Simulation summary

r2SCAN+U run on Mg3CoO4 [Pm-3m] finished: net magnetic moment μ = 0.0 μ_B/atom
hybrid DFT (HSE06) run on LuAlCl6 [R3] finished: calculated energy gap = 6.2 eV
DFT (PBE) run on Ti7Mo2Al5 [R-3m] finished: V/N = 16 Å3/atom
DFT (r2SCAN) run on SrCuSF [Cmcm] finished: net magnetic moment μ = 0.0 μ_B/atom
r2SCAN+rVV10 run on LiEuSb [P63/mmc] finished: mass density = 6.00 g cm⁻³, energy relative to competing phases = 14 meV/atom, cohesive energy = 3.37 eV per atom, total DOS at the Fermi energy = 0.18 per eV per atom
DFT (PBE) run on K3CoS3 [C2/m] finished: calculated Eg^dir = 0.13 eV
a Pourbaix diagram (r2SCAN+U, with tabulated energies of ions and oxides) run on MnHfO4 [P2/c] finished: maximum percentage of non-O, non-H atoms lost to dissolution or gas evolution at pH 0 from 1.23 to 1.8 V = 100 %, PBR based on oxygen-containing solid products at the largest decomposition driving force (pH 0, 1.23 to 1.8 V) = 0.0, max. ΔG_pbx (pH 0, 1.23 to 1.8 V) = 0.17 eV per atom
r2SCAN+U run on ZnMnF6 [R-3] finished: mass density = 4.16 g cm⁻³, energy relative to competing phases = -90 meV/atom